Simulation summary

When rutile-type ruthenia ((001) biaxial strain, ε = +2.4%) is calculated with MACE-MPA-0 (machine-learned potential), the energy relative to the unstrained cell is 8.502 meV/atom and the mean in-plane stress, positive in tension is 5.137 GPa. We ran PBEsol on tetragonal GeZr2SiO8 (I-4, tetragonal) and found that its volume is 10 Å³/atom. When tetragonal NaMnP (P4/nmm, tetragonal) (-1.5% (100) biaxial strain, out-of-plane dimension fixed) is calculated with SevenNet-0 (machine-learned potential), the energy relative to the unstrained cell is 2.216 meV/atom and the mean in-plane stress, positive in tension is -1.406 GPa. We ran PBEsol on tetragonal Mo4CoPtNi2 (P4/mmm, tetragonal) and found that its volume is 13 Å³/atom. We ran r2SCANh on ZnO (F-43m) and found that its computed smallest direct gap is 2.026 eV. Experimentally, it has a band gap of 3.27 eV (zinc blende). When rhombohedral Sb2SeTe2 (R3m, rhombohedral) ((0001) biaxial strain, ε = +1.6%) is calculated with HSE06@PBE (remark: doubtful: the gap is so narrow that the bands may be crossed or inverted), the computed band gap is 0.1 eV. Measurements on unstrained Sb2SeTe2 (R-3m) find a band gap of 0.34 eV (296 K, optical transmission). When LuY2O4Cl (P4/mmm) (at 9 GPa) is calculated with PBE (remark: doubtful), the hole mass (harmonic mean over directions) is 1.120 m_e. When orthorhombic AgCu5Sn2 (Amm2, orthorhombic) is calculated with SevenNet-l3i5 (machine-learned potential), the volume is 15 Å³/atom. We ran r2SCAN+rVV10 on monoclinic Hf5ZrN6 (P2/m, monoclinic) ((001) biaxial strain, ε = +2%) and found that its density of states within about 0.4 eV of the Fermi level is 0.283 states/eV per atom. When a free-standing 2D crystal of thallium monoiodide is calculated with PBE+SOC, the computed band gap is 2.5 eV. We ran PBEsol on tetragonal CdMg4O5 (I-4m2, tetragonal) ((001) biaxial strain, ε = -0.8%) and found that its lowest optical phonon at the zone centre (negative if imaginary) is 71.69 cm⁻¹, its mean electronic relative permittivity is 3.558 and its long-wavelength refractive index (mean over directions) is 1.886. When trigonal YScInN3 (P3m1, trigonal) is calculated with LDA, the formation energy is -1.4 eV/atom.